Calculated properties

compound, symmetry, system, functional, calculated E_g (direct) [eV], lab value
wurtzite MgO, P63mc, "(10-10) surface, 8.6 Å film", HSE06@PBE, 4.530, bulk MgO (Fm-3m): band gap = 7.8 eV (direct)
low quartz (silicon(IV) oxide), -, "(0001) surface, 7.3 Å film", HSE06@PBE, 5.556, "bulk SiO2 (P42/mnm): optical gap = 8.75 eV (single crystal, 290 K, optical absorption threshold)"
GaSe (gallium monoselenide), C2/m, "freestanding sheet, 1 layer", HSE06@PBE, 2.944, "bulk GaSe (ε, P-6m2): smallest direct gap = 2.03 eV (single crystal, optical absorption)"
In2TeSe, Cm, -, HSE06@PBE, 0.861, -